{"formula": "Sn2CGe", "sg": "R3m", "case": "+1.5% biaxial strain in the (0001) plane", "xc": "LDA", "lattice constant a [Å]": 3.929, "lattice constant c [Å]": 19.54, "density [g/cm³]": 6.143, "mean distance to the nearest neighbour [Å]": 2.310, "shortest distance from Ge to its first shell of neighbours [Å]": 2.529, "longest distance from Ge to its first shell of neighbours [Å]": 2.613}
{"formula": "NaAgClBr", "sg": "No. 160", "case": "(0001) biaxial strain, ε = +2%", "xc": "PBE", "lattice constant a [Å]": 4.226, "lattice constant c [Å]": 19.24, "density [g/cm³]": 4.122, "mean distance to the nearest neighbour [Å]": 2.857, "shortest distance from Br to its first shell of neighbours [Å]": 2.871, "longest distance from Br to its first shell of neighbours [Å]": 3.060}
{"formula": "Sc2TaVO8", "sg": "No. 82", "case": "(001) biaxial strain, ε = +1.5%", "xc": "r2SCAN", "lattice constant a [Å]": 5.009, "lattice constant c [Å]": 10.42, "density [g/cm³]": 5.713, "mean distance to the nearest neighbour [Å]": 1.875, "shortest distance from O to its first shell of neighbours [Å]": 1.734, "longest distance from O to its first shell of neighbours [Å]": 2.202}
{"formula": "zirconia", "sg": "No. 137", "case": "uniaxial strain ∥ [001]: +0.5%", "measured": "unstrained ZrO2 (tetragonal, P42/nmc): a = 5.11 Å (face-centred fluorite-type cell), density = 6.1 g/cm³", "xc": "PBE", "lattice constant a [Å]": 3.609, "lattice constant c [Å]": 5.293, "density [g/cm³]": 5.936, "mean distance to the nearest neighbour [Å]": 2.070, "shortest distance from O to its first shell of neighbours [Å]": 2.070, "longest distance from O to its first shell of neighbours [Å]": 2.070}
{"formula": "Y2NF2Br", "sg": "P-6m2", "case": "at 3 GPa", "xc": "LDA", "lattice constant a [Å]": 3.861, "lattice constant c [Å]": 15.18, "density [g/cm³]": 5.250, "mean distance to the nearest neighbour [Å]": 2.331, "shortest distance from Y to its first shell of neighbours [Å]": 2.229, "longest distance from Y to its first shell of neighbours [Å]": 2.285}
{"formula": "Fe2Co2N", "sg": "P4/mmm", "case": "at 2.5 GPa", "xc": "PBE", "lattice constant a [Å]": 3.762, "lattice constant c [Å]": 3.681, "density [g/cm³]": 7.763, "mean distance to the nearest neighbour [Å]": 2.015, "shortest distance from N to its first shell of neighbours [Å]": 1.840, "longest distance from N to its first shell of neighbours [Å]": 1.881}
{"formula": "HfVPtSe6", "sg": "No. 156", "xc": "PBE+D3(BJ)", "lattice constant a [Å]": 3.644, "lattice constant c [Å]": 16.73, "density [g/cm³]": 7.754, "mean distance to the nearest neighbour [Å]": 2.564, "shortest distance from V to its first shell of neighbours [Å]": 2.530, "longest distance from V to its first shell of neighbours [Å]": 2.549}
{"formula": "YScN2", "sg": "No. 123", "xc": "PBEsol", "lattice constant a [Å]": 3.315, "lattice constant c [Å]": 4.673, "density [g/cm³]": 5.236, "mean distance to the nearest neighbour [Å]": 2.337}
{"formula": "Pd3Ag2CuSn2", "sg": "Pmm2", "xc": "PBEsol", "lattice constant a [Å]": 4.617, "lattice constant b [Å]": 5.714, "lattice constant c [Å]": 4.884, "density [g/cm³]": 10.77, "mean distance to the nearest neighbour [Å]": 2.787}
{"formula": "silver(II) fluoride", "case": "two-dimensional (2D) nanosheet", "xc": "PBE", "remark": "doubtful", "lattice constant a [Å]": 4.084, "height between the outermost atoms [Å]": 1.778}
{"formula": "Ti2SiGe", "sg": "No. 12", "case": "(010) biaxial strain, ε = -3.6%", "xc": "PBEsol", "lattice constant a [Å]": 4.208, "lattice constant b [Å]": 3.780, "lattice constant c [Å]": 7.252, "density [g/cm³]": 5.677, "mean distance to the nearest neighbour [Å]": 2.596, "shortest distance from Ge to its first shell of neighbours [Å]": 2.666}
{"formula": "Ca2ZnGe3H2", "sg": "No. 6", "case": "(100) biaxial strain, ε = +1.6%", "xc": "PBE", "lattice constant a [Å]": 4.722, "lattice constant b [Å]": 4.229, "lattice constant c [Å]": 7.311, "density [g/cm³]": 4.157, "mean distance to the nearest neighbour [Å]": 2.088, "shortest distance from Zn to its first shell of neighbours [Å]": 1.752}
{"formula": "K2Co2Ge2O7", "sg": "No. 40", "xc": "PBE+U", "lattice constant a [Å]": 14.69, "lattice constant b [Å]": 10.11, "lattice constant c [Å]": 5.409}
{"formula": "AuTe2Cl", "sg": "No. 63", "measured": "a = 4.02, b = 11.867, c = 8.773 Å (diffraction, on the paper's own axes)", "xc": "PBE", "lattice constant a [Å]": 4.116, "lattice constant b [Å]": 12.54, "lattice constant c [Å]": 8.774, "density [g/cm³]": 7.152, "mean distance to the nearest neighbour [Å]": 2.848, "shortest distance from Te to its first shell of neighbours [Å]": 2.717}
{"formula": "In2Ga3AlN6", "sg": "No. 156", "xc": "r2SCAN", "lattice constant a [Å]": 3.283, "lattice constant c [Å]": 16.15, "density [g/cm³]": 6.054, "mean distance to the nearest neighbour [Å]": 1.959}
{"formula": "SnSiGe2", "sg": "No. 160", "xc": "PBEsol", "lattice constant a [Å]": 4.118, "lattice constant c [Å]": 40.52, "density [g/cm³]": 4.890, "mean distance to the nearest neighbour [Å]": 2.476, "shortest distance from Sn to its first shell of neighbours [Å]": 2.575, "longest distance from Sn to its first shell of neighbours [Å]": 2.649}
{"formula": "Ag2HgIn2S5", "sg": "No. 156", "xc": "PBE+D3(BJ)", "lattice constant a [Å]": 4.086, "lattice constant c [Å]": 35.67, "density [g/cm³]": 5.192, "mean distance to the nearest neighbour [Å]": 2.466}
{"formula": "HfZrO4", "sg": "P21/c", "case": "+3% biaxial strain in the (001) plane", "xc": "PBEsol", "lattice constant a [Å]": 5.990, "lattice constant b [Å]": 4.984, "lattice constant c [Å]": 5.717, "density [g/cm³]": 7.086, "mean distance to the nearest neighbour [Å]": 2.087, "shortest distance from Zr to its first shell of neighbours [Å]": 2.091}
{"formula": "LiScSTe", "sg": "Pmm2", "case": "-1% biaxial strain in the (001) plane", "xc": "PBEsol", "lattice constant a [Å]": 4.133, "lattice constant b [Å]": 4.917, "lattice constant c [Å]": 4.220, "density [g/cm³]": 4.096, "mean distance to the nearest neighbour [Å]": 2.488, "shortest distance from S to its first shell of neighbours [Å]": 2.404}
{"formula": "GeSi2N4", "sg": "No. 11", "case": "(010) biaxial strain, ε = +1%", "xc": "PBEsol", "lattice constant a [Å]": 7.825, "lattice constant b [Å]": 2.952, "lattice constant c [Å]": 7.851, "density [g/cm³]": 3.894, "mean distance to the nearest neighbour [Å]": 1.759, "shortest distance from Si to its first shell of neighbours [Å]": 1.744}
{"formula": "CuBiH4", "sg": "Cmmm", "xc": "PBE", "remark": "doubtful", "lattice constant a [Å]": 6.385, "lattice constant b [Å]": 7.161}
{"formula": "HfTiSe4", "case": "two-dimensional (2D) nanosheet, uniaxial strain of +2% parallel to the shortest primitive vector", "xc": "PBE", "lattice constant a [Å]": 3.736, "lattice constant b [Å]": 6.318, "mean distance to the nearest neighbour [Å]": 2.606, "height between the outermost atoms [Å]": 3.143, "shortest distance from Hf to its first shell of neighbours [Å]": 2.661, "longest distance from Hf to its first shell of neighbours [Å]": 2.678}
{"formula": "SnGe7Si4", "sg": "No. 8", "case": "(010) biaxial strain, ε = -2.25%", "xc": "PBE", "lattice constant a [Å]": 14.73, "lattice constant b [Å]": 4.088, "lattice constant c [Å]": 9.439, "density [g/cm³]": 4.494, "mean distance to the nearest neighbour [Å]": 2.410, "shortest distance from Si to its first shell of neighbours [Å]": 2.336}
{"formula": "ScAlN2", "sg": "No. 156", "xc": "PBEsol", "lattice constant a [Å]": 3.328, "lattice constant c [Å]": 5.100, "density [g/cm³]": 3.393, "mean distance to the nearest neighbour [Å]": 1.939, "shortest distance from Sc to its first shell of neighbours [Å]": 2.013, "longest distance from Sc to its first shell of neighbours [Å]": 2.145}
{"formula": "Y2Ga2AlInN6", "sg": "P1", "case": "+0.75% uniaxial strain along [001]", "xc": "LDA", "lattice constant a [Å]": 5.223, "lattice constant b [Å]": 5.914, "lattice constant c [Å]": 5.979, "density [g/cm³]": 5.639, "mean distance to the nearest neighbour [Å]": 1.976, "shortest distance from Y to its first shell of neighbours [Å]": 2.212}
{"formula": "In2GaSbAs2", "sg": "No. 156", "case": "uniaxial strain ∥ [0001]: +0.8%", "xc": "PBEsol", "lattice constant a [Å]": 4.300, "lattice constant c [Å]": 10.72, "density [g/cm³]": 5.525, "mean distance to the nearest neighbour [Å]": 2.620, "shortest distance from As to its first shell of neighbours [Å]": 2.582, "longest distance from As to its first shell of neighbours [Å]": 2.657}
{"formula": "CrSbO2F2", "sg": "C2/c", "xc": "PBE+U", "lattice constant a [Å]": 12.08, "lattice constant b [Å]": 5.014, "lattice constant c [Å]": 5.571, "β of the conventional cell [°]": 103.1}
{"formula": "CrTiCN", "sg": "Cm", "xc": "PBEsol", "lattice constant a [Å]": 5.062, "lattice constant b [Å]": 2.991, "lattice constant c [Å]": 5.043, "density [g/cm³]": 5.825, "mean distance to the nearest neighbour [Å]": 2.052, "β of the conventional cell [°]": 110.0}
{"formula": "Pd5PtGe3", "sg": "No. 38", "case": "(001) biaxial strain, ε = +3%", "xc": "PBEsol", "lattice constant a [Å]": 3.590, "lattice constant b [Å]": 11.86, "lattice constant c [Å]": 6.403, "density [g/cm³]": 11.52, "mean distance to the nearest neighbour [Å]": 2.498, "shortest distance from Ge to its first shell of neighbours [Å]": 2.429}
{"formula": "ScBSe3", "sg": "No. 119", "case": "(001) biaxial strain, ε = +3%", "xc": "PBE", "lattice constant a [Å]": 3.733, "lattice constant c [Å]": 15.52, "density [g/cm³]": 4.494, "mean distance to the nearest neighbour [Å]": 2.373, "shortest distance from B to its first shell of neighbours [Å]": 2.196, "longest distance from B to its first shell of neighbours [Å]": 2.196}
{"formula": "HfZrSnGeO8", "sg": "Pm", "xc": "PBEsol", "lattice constant a [Å]": 4.711, "lattice constant b [Å]": 3.152, "lattice constant c [Å]": 9.441, "density [g/cm³]": 6.977, "mean distance to the nearest neighbour [Å]": 1.997, "β of the conventional cell [°]": 90.70}
{"formula": "CSi3", "sg": "No. 156", "xc": "PBEsol", "lattice constant a [Å]": 3.355, "lattice constant c [Å]": 5.923, "density [g/cm³]": 2.769, "mean distance to the nearest neighbour [Å]": 2.018, "shortest distance from Si to its first shell of neighbours [Å]": 1.910, "longest distance from Si to its first shell of neighbours [Å]": 2.347}